{"compound": "RhInLi2O4", "space_group": "#10", "method": "PBEsol", "average volume per atom [Å³ per atom]": 10}
{"compound": "PtNO2F6", "space_group": "#65", "method": "HSE06+D3(BJ)", "remark": "doubtful: it relaxed to a cell whose proportions differ from the given one's by over 8%", "average volume per atom [Å³ per atom]": 14}
{"compound": "Co3Si", "space_group": "#194", "system": "(10-10)-plane biaxial strain: +1%", "method": "PBEsol", "average volume per atom [Å³ per atom]": 10}
{"compound": "CuAuZn2", "space_group": "#123", "method": "LDA", "average volume per atom [Å³ per atom]": 13, "measured": "CuAuZn2 (Fm-3m): volume 14.38 Å³/atom (diffraction)"}
{"compound": "PbZrO3", "space_group": "P21/m", "system": "at 12 GPa", "method": "r²SCAN", "average volume per atom [Å³ per atom]": 13, "measured": "PbZrO3 (Pbam) at ambient pressure: volume 14.25 Å³/atom (300 K, diffraction)"}
{"compound": "V2CGe", "space_group": "P63/mmc", "method": "MS-B86bl", "average volume per atom [Å³ per atom]": 12}
{"compound": "MgYAuCu", "space_group": "F-43m", "method": "LDA", "average volume per atom [Å³ per atom]": 18}
{"compound": "Cu2GaAlSe4", "space_group": "I-42m", "method": "MACE-MPA-0 (machine-learned potential)", "average volume per atom [Å³ per atom]": 22}